trigonal Ga5BP6 (space group P3m1), neutral B-on-Ga antisite (site 2 of 5), 36-atom cell; r²SCAN; mean outward relaxation of the nearest neighbours around the defect: -0.277 Å; maximum host-atom displacement Δr_max: 0.297 Å
hexagonal InTe (indium monotelluride) (space group P-6m2); PET-MAD-S 1.6+D3(BJ) (machine-learned potential); volume per atom: 35.2 Å^3/atom [experiment: InTe (Fm-3m): volume = 29.22 Å³/atom (diffraction)]
Ta3Ti2C5 (space group C2/m), neutral Ta vacancy (site 1 of 2), 30-atom cell; GGA-PBEsol; mean density of states in a window of roughly ±0.4 eV centred on E_F: 0.252 states/eV per atom
rock-salt zirconium nitride, (001)-oriented surface, 13.8 Å film; GGA-PBEsol (remark: doubtful: it includes the strain energy of another functional's geometry); γ_surf: 1.72 J/m²
Ga4AlSbAs4 (space group Cm); optB88-vdW; ΔE_f: -0.34 eV per atom
rhombohedral TaNbMo3 (space group R3m), (11-20)-oriented surface, 6.8 Å film; revPBE; computed E_gap: 0.00 eV
tetragonal ordered Pb2Si0.5Ge0.5 (space group P4/mmm), (101)-oriented surface, 16.6 Å film; GGA-PBE; average nearest-neighbor distance: 3.043 Å; slab thickness between the outermost nuclei: 14.26 Å; closest atom–atom distance: 2.974 Å
monoclinic ordered Ge0.1Si0.9 (space group Cm), neutral Ge self-interstitial, 30-atom cell, Ge-rich; GGA-PBEsol; E_f: 3.39 eV
monoclinic ordered Hf0.5Ti0.5NbC2 (space group C2/m); LDA; computed E_gap: 0.00 eV
rhombohedral AlBAsSb (space group R3m), (11-20)-oriented surface, 7.8 Å film; r²SCAN (remark: doubtful: it includes the strain energy of another functional's geometry); γ_surf: 0.22 J/m²
rhombohedral InAlO3 (space group R3c), (11-20)-oriented surface, 10.4 Å film; GGA-PBEsol; conduction band minimum below the vacuum level: 4.97 eV
TaWMo2 (space group Fm-3m), (110) surface, 9.1 Å film; PET-OMAD-S (machine-learned potential); γ_surf: 3.14 J/m²